Compound & Symmetry & Theory & low-frequency dielectric constant & observed \\
\hline
Li2SrTa2O7 & I4/mmm & r²SCAN & 52.4 & Li2SrTa2O7 (Cmcm): static permittivity = 24.2 (powder, microwave dielectric measurement) \\
Na$_{3}$VOS$_{3}$ & No. 36 & r²SCAN & 8.2 & - \\
CaMn$_{3}$(P$_{2}$O$_{7}$)$_{2}$ & No. 14 & r2SCAN+U and HSE06 & 8.9 & - \\
Sr5Mn5O13 & P4/m & r2SCAN+U and PBEsol+U & 22.6 & - \\